Simulation summary

Compound, Space group, Method, Remark, Calculated band gap [eV], experiment
Pd5Pt, #187, HSE06, -, 0.00, -
Ba4SnTeI2, #10, HSE06, -, 0.11, -
AgPdO2, #53, HSE06, -, 1.42, -
CaC2, I4/mmm, GW (G₀W₀@r2SCAN), -, 3.61, -
MnV2O5, #63, HSE06, -, 2.10, -
La3Ni2Ga3, #12, r2SCAN, -, 0.00, -
barium oxide, #223, HSE06, -, 2.10, BaO (Fm-3m): band gap 4.2 eV (single crystal)
Tl3PrPm2Te6, #12, HSE06, 4f levels left out, 0.93, -
Ba6Ag5In, #71, r2SCAN, -, 0.00, -
Sc2SnSe4, #12, HSE06, -, 0.62, -
LiTlMnCl6, #149, HSE06, -, 1.93, -
Rb3Ba2NpS6, #12, HSE06, -, 1.80, -
CuCr(NH3)4O4, #15, HSE06, -, 3.37, -
InZrTe2, #160, r2SCAN+rVV10, -, 0.00, -
Tl2CdSnSe4, #121, HSE06, -, 1.11, band gap 1.39 eV (optical)
Fe2ZrGa, #51, r2SCAN, -, 0.00, -
Sr2ScTaO6, P21/c, HSE06, -, 5.12, -
EuAu2, #74, HSE06, -, 0.00, -
AuS, C2/m, HSE06, -, 0.97, -
C9H4FeN2O4, #14, HSE06, -, 3.16, -
LiNiPdO4, #74, HSE06, -, 2.07, -
EuGaN, #129, HSE06, -, 0.00, -
CrPTe, #198, HSE06, -, 1.28, -
Ni6OF11, #38, HSE06, -, 2.56, -